Calculated properties

- CoI₅V (P1̄): r2SCAN+U+rVV10 formation energy per atom -0.44 eV per atom
- Pb₃Zr₅ (P6₃/mcm): DFT (PBE) cell volume per atom 23.8 Å³ per atom [experiment: volume = 23.04 Å³/atom (diffraction)]